* Y₂C electride(112̄0) slab, 5.4 Å thick layer: PBE work function 2.93 eV; vs lab value: Y2C (R-3m): work function 2.9 eV (polycrystal, photoelectron spectroscopy)
* Bi₂Sb₂SeTe₅ (space group No. 6), ultrathin sheet, 3 layers thick: HSE06 (remark: doubtful) electron affinity 4.54 eV